DFT results

formula; space group; case; theory; remark; result; measured
CuCo2AlO4; C2/m; (001) biaxial strain, ε = +0.75%; DFT (PBE); -; "near-Fermi-level density of states (DOS, window half-width ≈ 0.2 eV) 0.352 states/eV per atom; E_strained − E_unstrained 1.201 meV per atom; mean biaxial stress (tension positive) 2.428 GPa"; -
La4HfZr2O12; R-3; uniaxial strain ∥ [11-20]: +2%; PET-OMat-S (machine-learned potential); -; "E_strained − E_unstrained 3.597 meV per atom; uniaxial stress (tension positive) 4.128 GPa"; -
α-BiB3O6; -; uniaxial strain ∥ [001]: -2.4%; DFT (PBE); doubtful: it relaxed to a cell whose proportions differ from the given one's by over 8%; "E_strained − E_unstrained 2.404 meV per atom; uniaxial stress (tension positive) -2.649 GPa"; -
Hf3TiSSe7; -; atomically thin sheet; DFT (PBEsol); -; "a-axis lattice constant 3.663 Å; lattice parameter b 12.63 Å; average distance from each atom to its closest neighbor 2.580 Å; thickness t measured between outermost atomic centres 3.249 Å; shortest center-to-vertex distance in the Hf coordination polyhedron 2.516 Å; distance from Hf to its farthest first-shell neighbor 2.674 Å"; -
YCu; Pm-3m; -; DFT (PBE); -; "near-Fermi-level density of states (DOS, window half-width ≈ 0.2 eV) 0.597 states/eV per atom; average electron speed at the Fermi level 5.736 10⁵ m/s"; -
trigonal K2GeF6; -; uniaxial strain ∥ [0001]: -0.5%; DFT (PBEsol); -; mean transverse strain ε_trans 0.090 %; -
BaAgVF7; C2; -; DFT (r2SCAN); -; highest spin magnetic moment among all atomic sites 1.070 μ_B; -
cubic diamond (C); -; -; GW (G0W0 from PBE); -; computed direct gap E_g,dir 7.364 eV; smallest direct gap 7.3 eV (ultraviolet reflectance with Kramers-Kronig analysis)
Ge4S2SeTe; Pmmm; -; PET-OMAD-S (machine-learned potential); -; cell volume per atom 21.5 Å³ per atom; -
HfSSe; -; atomically thin sheet; DFT (r2SCAN); -; IP 6.01 eV; -
HfMoN2; P-6m2; (0001) biaxial strain, ε = -1%; DFT (PBEsol); -; computed bandgap energy 0.00 eV; -
ZrTiSn2S8; P2/m; -; PBE+D3(BJ); -; "shortest center-to-vertex distance in the S coordination polyhedron 2.455 Å; distance from S to its farthest first-shell neighbor 2.626 Å"; -